CaSnS$_{2}$ in #129 was studied in PBEsol, where its volume equals 23.2 Å³ per atom. BeZnPb$_{2}$SbPAs$_{2}$ in #1 was studied in PBEsol, where its volume equals 25.2 Å³ per atom. Within HSEsol, titanium in #191 (uniaxial [0001] strain of +0.75%) is found to have a volume of 16.5 Å³ per atom. In the lab, unstrained Ti (P63/mmc) shows a volume of 17.66 Å³/atom (diffraction). L10 IrMn in P4/mmm was studied in PET-OMat-S (machine-learned potential), where its volume equals 13.3 Å³ per atom. When IrMn (P4/mmm) is measured, the volume is 13.53 Å³/atom (diffraction). sodium hexafluorostannate in #162 was studied in SG4, where its volume equals 14.1 Å³ per atom. KBaBi in #216 was studied in r²SCAN, where its volume equals 48.8 Å³ per atom. K$_{3}$H$_{2}$F in #164 was studied in PBEsol, where its volume equals 20.6 Å³ per atom. Within PET-MAD-S 1.6 (machine-learned potential), Ag$_{2}$Zn$_{3}$ in #164 is found to have a volume of 17.3 Å³ per atom. SrZn2GaSi in I4mm was studied in r²SCAN, where its volume equals 19.4 Å³ per atom. Within LDA, dichromium boride in #140 is found to have a volume of 8.9 Å³ per atom. Measurements on Cr2B (I4/mcm) find a volume of 9.67 Å³/atom (diffraction). Ba$_{2}$Ir$_{2}$RhAuB$_{4}$ in #21 was studied in SCAN+rVV10, where its volume equals 17.3 Å³ per atom. Within PBEsol, NbAsS in Immm (+3% uniaxial strain along [001]) is found to have a volume of 17.2 Å³ per atom. Within optB86b-vdW, Al$_{5}$P$_{2}$As$_{3}$ in #119 is found to have a volume of 22.2 Å³ per atom. Within PBEsol, Cs$_{4}$ZnAs$_{2}$ in #166 is found to have a volume of 43.7 Å³ per atom. Within AM05, AlSnRbF6 in No. 1 is found to have a volume of 16.2 Å³ per atom. Within r2SCAN+SOC, Pt2SnPb in P-6m2 is found to have a volume of 21.1 Å³ per atom. Within r²SCAN, orthorhombic copper germanide (under biaxial strain of +3% in the (010) plane) is found to have a volume of 12.7 Å³ per atom. Within HSE03, silver selenide in #164 is found to have a volume of 21.1 Å³ per atom. As measured, Ag2Se (P212121) has a volume of 19.80 Å³/atom (diffraction). Within PBEsol, Hf2MoPd in P4/mmm is found to have a volume of 17.6 Å³ per atom. Within PBEsol, Ga2AlBP4 in Amm2 (-1.5% uniaxial strain along [010]) is found to have a volume of 17.8 Å³ per atom. YGe2NbO8 in I-4 was studied in HSE06, where its volume equals 10.5 Å³ per atom. α-antimony telluride (uniaxial [1-100] strain of +0.8%) was studied in optB88-vdW, where its volume equals 33.6 Å³ per atom. As measured, unstrained Sb2Te3 (R-3m) has a volume of 31.97 Å³/atom (302 K, diffraction). Within rev-vdW-DF2, Al2NP in R3m (-2.4% biaxial strain in the (0001) plane) is found to have a volume of 14.7 Å³ per atom. Within PET-OMat-S (machine-learned potential), chalcostibite CuSbS2 in Pnma (+1.2% uniaxial strain along [100]) is found to have a volume of 21.4 Å³ per atom. In the lab, unstrained CuSbS2 (Pnma) shows a volume of 20.70 Å³/atom (diffraction). HfPtNiGa in #187 was studied in HISS, where its volume equals 15.6 Å³ per atom. Ag2GeSe2Te in Imm2 was studied in GAM, where its volume equals 30.8 Å³ per atom. NbNiAg in #194 was studied in PBEsol, where its volume equals 14.6 Å³ per atom. Within HSE06, K$_{2}$Na$_{2}$TiTe$_{4}$ in #21 is found to have a volume of 42.0 Å³ per atom. cubic spinel cadmium indate (under biaxial strain of +2% in the (110) plane) was studied in r²SCAN, where its volume equals 14.2 Å³ per atom. When unstrained CdIn2O4 (Fd-3m) is measured, the volume is 13.75 Å³/atom (diffraction). Within HSE06, LaFe$_{2}$Ge$_{2}$ in #139 (uniaxial [100] strain of +1.6%) is found to have a volume of 17.1 Å³ per atom. ZrV$_{4}$W in #216 (under 6 GPa) was studied in r²SCAN, where its volume equals 14.7 Å³ per atom. Within PBEsol, V$_{4}$Rh in #12 is found to have a volume of 13.0 Å³ per atom.